DFT results

DFT-HSE06 gives cubic Tl$_2$PbO$_4$ (Fd$\bar{3}$m) a calculated bandgap of 2.1 eV.

DFT-r2SCAN predicts that InWO4 (C2/m) has a volume of 12 Å³/atom.

DFT-r2SCAN predicts that tetragonal TmMgSn (I4/mmm) (remark: 4f moments left out) has a total magnetic moment per atom of 0.0 Bohr magnetons per atom.

GW (G0W0 from r2SCAN) gives monoclinic YMoN$_3$ (C2/c) (start: r²SCAN) a calculated bandgap of 3.1 eV.

DFT-r2SCAN predicts that rhombohedral CaMnO$_2$ (R$\bar{3}$m) has a rigidity modulus of 61 GPa and an elastic modulus (E) of 159 GPa.

DFT-r2SCAN gives orthorhombic InRhO$_3$ (Pnma) a ρ of 8.00 g cm⁻³, an energy relative to competing phases of 47 meV per atom and a cohesive energy per atom of 4.60 eV/atom.

perturbation theory (r2SCAN) predicts that trigonal Lu$_2$UO$_6$ (P321) (temperature: 900, bands: hse06, carriers: electrons, doping: 19) has an AMSET input high-frequency relative permittivity of 4.4.

r2SCAN+rVV10 gives the (1 0 0) face of orthorhombic MgCd$_2$Te$_3$ (Imm2) an ionization energy of 5.8 eV.

In experiments on Rh2MnPb (Fm-3m), the volume is 15.87 Å³/atom (diffraction). DFT-r2SCAN predicts that Heusler Rh$_2$MnPb has a volume of 16 Å³/atom.

DFT-r2SCAN gives the (1 0 1) face of orthorhombic ErMnAl (Imma) a surface energy σ of 1.5 J/m².

an independent-particle absorption spectrum (r2SCAN+rVV10, shifted to HSE06's gap) predicts that orthorhombic ordered GeTe$_{0.25}$Se$_{0.75}$ (Pmn2$_1$) has a calculated absorption onset relative to the band gap of 0.10 eV, a Δn at 589 nm of 1.102 and a refractive index at 589 nm of 5.05.

r2SCAN+rVV10 gives the (103) surface of ZnAl2GeN4 (I-42m) a surface energy σ of 2.9 J/m².

DFT-r2SCAN gives tetragonal CdBeS$_2$ (I$\bar{4}$2d) a rigidity modulus of 35 GPa and an elastic modulus (E) of 91 GPa.

DFT-r2SCAN predicts that Ba3TeO4Br2 (Amm2) has an E$_{form}$ of -2.4 eV/atom.

r2SCAN+rVV10 gives Pr2Ga (Pnma) (remark: 4f moments left out) a total magnetic moment per atom of 0.0 Bohr magnetons per atom.

DFT-r2SCAN predicts that Hf3Zr5N8 (P-6m2) has an incompressibility of 267 GPa.